Within HSE06 hybrid DFT, rhombohedral Lu3O4I [R-3m, No. 166] is found to have a computed bandgap energy of 3.46 eV.
BiBeCl5 [P21/c] was studied in r2SCAN+rVV10, where its formation energy per atom equals -1.37 eV atom⁻¹.
hexagonal KTlHgF6 [P-6, No. 174] was studied in HSE06 hybrid DFT, where its computed bandgap energy equals 3.53 eV.
Within r2SCAN meta-GGA, tetragonal KGd4N4F [I4/m, No. 87] is found to have a magnetic moment per atom of 2.80 μ_B/atom.
Within r2SCAN meta-GGA, trigonal TiTaTc [P3m1, No. 156] is found to have a magnetic moment per atom of 0.00 μ_B/atom.
Within r2SCAN meta-GGA, hexagonal TiTaSi4 [P6_222, No. 180] is found to have a formation energy per atom of -0.51 eV atom⁻¹.
Within r2SCAN+rVV10, rhombohedral Gd2Pt2Cu3Zn5 [R3m, No. 160] is found to have an atomic volume of 15.1 Å³ per atom.
Within DD-r2SCANH with spin-orbit coupling, rhombohedral KPt2S3 [R-3m, No. 166] is found to have an offset of the lowest direct gap above the band gap computed with DD-r²SCANH of 0.00 eV.
Within r2SCAN+rVV10, monoclinic Cr2TiO5 [Cc, No. 9] is found to have a mass per unit volume of 4.78 g/cm^3, a decomposition energy (negative if stable) of 18 meV per atom and a cohesive energy of 6.14 eV atom⁻¹.
Within r2SCAN+rVV10, harmonic, orthorhombic RbScF4 [Cmcm, No. 63] is found to have a lowest Γ-point optical phonon frequency (r2SCAN, negative if imaginary) of 72 cm^-1, a highest optical phonon frequency at the Gamma point calculated with r2SCAN without LO/TO splitting of 556 cm^-1, a r2SCAN frequency of the softest cell-doubling mode (imaginary shown as negative) of -37 cm^-1, a largest imaginary phonon frequency (r2SCAN, given as negative, 0 if none) of -37 cm^-1 and a phonon cutoff frequency from r2SCAN of 635 cm^-1.
Within DFT (PBE), tetragonal Pr2MgGe2 [P4/mbm, No. 127] is found to have a shear modulus G of 45 GPa and an elastic modulus of 109 GPa.
Within r2SCAN+rVV10, from the elastic constants, orthorhombic tantalum dioxychloride [Cmcm, No. 63] is found to have a polycrystalline P-wave velocity VP of 4.37 km s⁻¹, a polycrystalline shear wave velocity vs of 2.57 km s⁻¹ and a ΘD (elastic) of 269 K.
Within a study of an altermagnet's splitting in HSE06 (with PBEsol's k-mesh correction), rhombohedral manganese(II) titanate [R3c, No. 161] (remark: from a coarse k-mesh) is found to have a HSE06 mean altermagnetic band splitting of 0.022 eV.
hexagonal Ti3Fe3Si2B [P-62m, No. 189] was studied in r2SCAN meta-GGA, where its magnetic moment per atom equals 0.00 μ_B/atom.
orthorhombic RbMnF4 [Pbam, No. 55] was studied in r2SCAN+U, where its formation energy per atom equals -2.95 eV atom⁻¹.
Within r2SCAN+rVV10, orthorhombic antimony selenoiodide [Pnma, No. 62] is found to have an atomic volume of 32.0 Å³ per atom. Experimentally, it has a volume of 31.15 Å³/atom (diffraction).
Within r2SCANh, Rb2PdAu2(CN)4 [P-1] is found to have a computed bandgap energy of 2.96 eV.
cubic ZrNiBi [F-43m, No. 216] was studied in r2SCAN meta-GGA, where its atomic volume equals 20.2 Å³ per atom.
Within r2SCAN+rVV10, rhombohedral uranium nitride chloride [R-3m, No. 166] is found to have an electronic density of states at the Fermi level N(EF) of 0.77 per eV per atom.
Within r2SCAN meta-GGA, tetragonal Rb2TcOF4 [P4/mmm, No. 123] is found to have a formation energy per atom of -2.61 eV atom⁻¹.
Within r2SCAN linear response, Ca3CuO2F4 [P4/mmm] is found to have a magnon bandwidth from linear-response theory of 567 meV, a Curie-Weiss temperature from linear response of -335 K and a spin-wave velocity (linear response) of 151.1 km s⁻¹.
tetragonal BaTc2Ge2 [I4/mmm, No. 139] was studied in r2SCAN meta-GGA, where its magnetic moment per atom equals 0.00 μ_B/atom.
orthorhombic BaAg2SnTe4 [I222, No. 23] was studied in HSE06 hybrid DFT, where its computed bandgap energy equals 0.00 eV.
Within r2SCAN meta-GGA, rhombohedral ReP2O7 [R-3, No. 148] is found to have a mass per unit volume of 4.37 g/cm^3, a decomposition energy (negative if stable) of 5 meV per atom and a cohesive energy of 5.49 eV atom⁻¹.